DFT results

NbFe₄Au in F4̄3m; PBEsol+DMFT; max. long-lived d moment (PM state) 1.416 Bohr magnetons; largest equal-time local magnetic moment of any d shell 2.204 Bohr magnetons; quasiparticle mass enhancement 3.345
BiGaO3 in Cm; mBJ; m_e* 0.46 m₀
Cs2KI3 in P-3m1; PBEsol; E_f -1.7 eV/atom
Mn₅As in Cmmm; r2SCAN (remark: doubtful: it relaxed to a cell whose proportions differ from the given one's by over 8%); density of electronic states g(E) within roughly 0.2 eV on either side of the Fermi level 0.731 states/eV per atom; spin polarisation in the vicinity of the Fermi level -42.64 %; G_H 46.06 GPa; Young's modulus E in the Hill approximation 110.3 GPa; max. atomic spin moment m_s 4.077 Bohr magnetons; Voigt-Reuss-Hill Poisson ratio ν_VRH 0.197
Ag2NiSi in P63/mmc; LDA; density of electronic states g(E) within roughly 0.2 eV on either side of the Fermi level 0.461 states/eV per atom
Y2ScAl6 in P6/mmm; r2SCAN; E_f -0.5 eV/atom
ceria (CeO₂) in Fm3̄m, (001)-plane biaxial strain: +1%; HSE06+BSE (remark: doubtful); exciton binding energy (lowest direct state) 0.432 eV; energy of the first bright exciton 3.136 eV; index of refraction at 589 nm (excitons included) 2.775; vs experimental value: unstrained CeO2 (cubic, Fm-3m): refractive index 2.2 (at 5000 nm)
CrVO4-type GaPO4 in Cmcm, on the lattice of AlPO4; PBEsol; computed minimum direct band gap 3.853 eV; vs experimental value: unstrained GaPO4 (P3121): band gap 7.1 eV
α-SnS in Pnma; HSEsol; computed bandgap energy 1.3 eV; vs experimental value: band gap 1.08 eV (orthorhombic)
TlGaAlP₃ in P3m1; r2SCAN; directional harmonic mean hole mass ⟨1/m_h*⟩⁻¹ 0.203 m₀
TaVSi₂P₂ in P4mm; PBEsol; volume per atom 14 Å³ per atom
MoVSe4 in P-6m2; SCAN (remark: doubtful: it includes the strain energy of another functional's geometry); E_f -0.7 eV/atom
PbGe₃C₂ in P3m1, external pressure of 5 GPa; r²SCAN+SOC (remark: doubtful); density of electronic states g(E) within roughly 0.2 eV on either side of the Fermi level 0.106 states/eV per atom
AlNb4 in C2/m; PBEsol; lowest ω_opt(Γ) (< 0 if imaginary) 107.1 cm^-1
Ca₃WO₆ in P2₁/c, (100)-plane biaxial strain: +1.2%; LDA; computed bandgap energy 3.1 eV; vs experimental value: unstrained Ca3WO6 (P21/c): band gap 3.6 eV (powder, diffuse reflectance)
Pb₄CdSTe₄ in R3̄m; HSE06; cell parameter a 4.468 Å; c 54.62 Å; crystal density 7.827 g/cm^3; mean nearest-neighbour distance 3.117 Å; shortest Te–neighbor distance in the first coordination shell 3.062 Å; maximum distance from Te to its first-shell neighbors 3.249 Å